Formula; Symmetry; System; Functional; Remark; Result; measured
Y2Au2Al; No. 65; -; PET-MAD-S 1.6 (machine-learned potential); -; bulk modulus B 78 GPa; -
BaInN; No. 129; -; PBEsol; -; atomic volume 23.1 A^3/atom; -
BaSrHgP2; No. 36; -; HSE06; -; atomic volume 28.4 A^3/atom; -
In2O; No. 186; in the Sc2O lattice; HSE06; -; calculated band gap 0.00 eV; -
ZnCo3Al2; No. 123; in the MgCo3Al2 lattice; r2SCAN; -; ρλ product along [001] 20.81 10⁻¹⁶ Ω m²; -
NaBHfO4; No. 82; -; HSE06; -; lowest zone-center optical phonon frequency (negative if imaginary) 129.1 cm^-1; -
Ag2P2O7; No. 12; [001]–[010] shear strain: +1.12%; PBEsol; -; "DOS within ~0.4 eV of E_F 0.304 states/eV per atom; energy relative to the unstrained structure 0.200 meV/atom; shear stress τ 0.442 GPa"; -
TaNb2Co2Mo; No. 65; -; HSE06; -; ΔH_f 0.22 eV per atom; -
MgRuPdIn; No. 216; -2.4% equibiaxial strain in (111), other strain components zero; r2SCAN-L; -; "DOS within ~0.2 eV of E_F 0.405 states/eV per atom; Fermi-surface average of v_F 5.710 10⁵ m/s; energy relative to the unstrained structure 20.84 meV/atom; mean in-plane stress (negative in compression) -9.040 GPa"; -
AlBN2; No. 31; +1% (100) biaxial strain; DD-RSH-CAM; -; calculated minimum direct band gap 6.859 eV; -
Ti4Nb3MoN4; No. 107; -; PBEsol; doubtful: the cell and its end members may not have kept one structure; mixing energy relative to TiMoN and TiNbN in the P4/nmm structure 63.99 meV/atom; -
MgZnAl; Imma; -; PET-OMAD-S (machine-learned potential); without LO-TO splitting; highest phonon wavenumber at q = 0 (without LO–TO splitting) 390 cm^-1; -
Hf4AsGaN2; No. 187; -; PBEsol; -; "DOS within ~0.2 eV of E_F 0.323 states/eV per atom; Voigt–Reuss–Hill shear modulus 108.0 GPa; E_VRH 269.1 GPa; elastic tensor component C11 291.3 GPa; elastic tensor component C12 103.0 GPa; elastic tensor component C13 125.0 GPa"; -
TiCoPtAl; I-4m2; -; PET-OMat-S (machine-learned potential); -; bulk modulus B 180 GPa; -
Ga3AlB3N7; No. 160; at 8 GPa; r2SCAN; -; "cell parameter a 2.893 Å; length of lattice vector c 50.10 Å; density ρ 5.030 g cm⁻³; mean nearest-neighbour distance 1.671 Å; shortest Al–neighbor distance in the first coordination shell 1.814 Å; distance from Al to its farthest first-shell neighbor 1.818 Å"; -
delafossite CuInO2; No. 166; uniaxial strain ∥ [11-20]: +1.5%; PBEsol+D3; without LO-TO splitting; highest phonon wavenumber at q = 0 (without LO–TO splitting) 655 cm^-1; unstrained CuInO2 (3-layer polytype, R-3m): highest zone-centre phonon 678 cm⁻¹ (powder, Raman)
BaRh2Sn; No. 166; uniaxial strain ∥ [0001]: +0.75%; HSE06; -; lowest zone-center optical phonon frequency (negative if imaginary) 56.69 cm^-1; -
YFI2; No. 194; +1.5% (11-20) biaxial strain; r2SCAN+D3(BJ); -; atomic volume 28.8 A^3/atom; -
LaPdZnSi2; No. 119; -; PBEsol; -; atomic volume 17.7 A^3/atom; -
ScO2; No. 12; uniaxial strain ∥ [100]: -1.5%; PBEsol; -; "energy relative to the unstrained structure 1.747 meV/atom; uniaxial normal stress (compression negative) -3.495 GPa"; -
B7N4Sb3; No. 119; -; r2SCAN; -; atomic volume 11.1 A^3/atom; -
SrMg3Ga; No. 63; -; r2SCAN; -; "density ρ 2.859 g cm⁻³; mean nearest-neighbour distance 2.899 Å; cell parameter a 6.568 Å; lattice parameter b 12.48 Å; length of lattice vector c 6.528 Å; mean separation ⟨d⟩ between gallium and its 4 closest neighbors 2.788 Å"; -
HgZn4STe4; R3m; +1% uniaxial strain along [1-100]; r2SCAN; -; "energy relative to the unstrained structure 0.489 meV/atom; uniaxial normal stress (compression negative) 0.557 GPa"; -
KZnHgAlS4; C2; -; r2SCAN; doubtful: the cell and its end members may not have kept one structure; mixing energy relative to KHg2AlS4 and KZn2AlS4 in the I222 structure 6.984 meV/atom; -